Ba6SbB3S12 (P21/c, monoclinic) / PBE0 / average volume per atom: 26.0 Å³ per atom; vs experiment: volume = 25.59 Å³/atom (293 K, diffraction)
B1 YbTe / DFT (r2SCAN) / average volume per atom: 30.9 Å³ per atom; vs experiment: volume = 32.31 Å³/atom (diffraction)